[r2SCAN] potassium disilicate (K2Si2O5) (C2/c), spin-unpolarized: volume = 14.7 Å³ per atom [experimental value: K2Si2O5 (Cc): volume 15.15 Å³/atom (150 K, diffraction)]
[r2SCAN] RbBiTi2O6 (R3m): density = 6.27 g/cm³, energy above competing phases = 61 meV/atom, cohesive energy = 5.53 eV/atom
[HSE06] Cs2AgGaF6 (Fm-3m): calculated band gap = 4.86 eV
[r2SCAN] barium orthoarsenate (Ba3(AsO4)2) (R-3m): volume = 15.8 Å³ per atom [experimental value: volume 15.63 Å³/atom (diffraction)]
[r2SCAN] Sc2H3 (Pm-3m): largest atomic moment = 0.15 μB, magnetisation = 0.08 T, size of the spin polarisation at Fermi level = 5 %, lead of parallel spins over the best other order = 5 meV per magnetic atom
[PBEsol] Ca2Mg2Cd (I4/mmm): density = 2.94 g/cm³, states at Fermi level = 0.60 per eV per atom
[r2SCAN+rVV10] Lu2SnO2 (I4/mmm): density = 8.89 g/cm³, energy above competing phases = 35 meV/atom, cohesive energy = 6.45 eV/atom, states at Fermi level = 0.21 per eV per atom
[isotropic Eliashberg theory in PBEsol] Nb2MoAl (P4_2/mmc): superconducting temperature by isotropic Eliashberg theory = 18.9 K
[optB86b-vdW] Rb2InBrCl2 (I4/mmm): energy of formation = -1.65 eV per atom
[r2SCAN] HfRhSb (P63mc): energy of formation = -0.84 eV per atom
[r2SCAN with independent particles and HSE06's gap, at long wavelengths] Ba3Ga2N4 (Pnna), gap: HSE06, wavelength: 589, thickness: 500: long-wave refractive index by independent particles = 2.45, long-wave birefringence by independent particles = 0.070
[PBE] Sc2TiSb3 (R-3m): volume = 24.5 Å³ per atom